Compound	Symmetry	Functional	Result	expt.
tetragonal BaMn2PN	I4mm, no. 107	DFT-r2SCAN	maximum atomic magnetic moment μ_max 3.33 μ_B; J_s 0.00 T; FM stabilisation energy against the most favourable competing order -463.9 meV per magnetic atom	-
tetragonal intermetallic MnAl3	I4/mmm, no. 139	DFT-r2SCAN	maximum atomic magnetic moment μ_max 2.91 μ_B; J_s 0.00 T; abs(P(E_F)) 0.00 %; FM stabilisation energy against the most favourable competing order -41 meV per magnetic atom	-
orthorhombic Ru3O8 (ruthenium oxide)	Cmmm, no. 65	DFT-r2SCAN	maximum atomic magnetic moment μ_max 0.53 μ_B; J_s 0.00 T; abs(P(E_F)) 0.00 %; FM stabilisation energy against the most favourable competing order -9 meV per magnetic atom	-
tetragonal Na2VI4 (sodium vanadium iodide)	I41/amd, no. 141	r2SCAN+U+rVV10	maximum atomic magnetic moment μ_max 2.73 μ_B; J_s 0.00 T; FM stabilisation energy against the most favourable competing order -2 meV per magnetic atom	-
orthorhombic NaFeO2 (sodium iron oxide)	Fdd2, no. 43	DFT-HSE06	maximum atomic magnetic moment μ_max 3.69 μ_B; J_s 0.00 T; FM stabilisation energy against the most favourable competing order -334 meV per magnetic atom	NaFeO2 (R-3m): saturation moment per atom 1.25 μB (in a saturating field, pulsed-field magnetization to 25 T); NaFeO2 (β, Pna21): ordered moment 4.2 μB (for Fe, 290 K)
triclinic GaRuNbO6 (gallium ruthenium niobium oxide)	P-1, no. 2	r2SCAN+U	maximum atomic magnetic moment μ_max 1.15 μ_B; J_s 0.00 T; FM stabilisation energy against the most favourable competing order -105 meV per magnetic atom	-
monoclinic PdRuMoO6 (palladium ruthenium molybdenum oxide)	C2/c, no. 15	DFT-r2SCAN	maximum atomic magnetic moment μ_max 0.91 μ_B; J_s 0.00 T	-
monoclinic Fe3TaSe5 (iron tantalum selenide)	C2/m, no. 12	r2SCAN+rVV10	maximum atomic magnetic moment μ_max 3.29 μ_B; J_s 0.00 T; abs(P(E_F)) 31 %; FM stabilisation energy against the most favourable competing order -142 meV per magnetic atom	-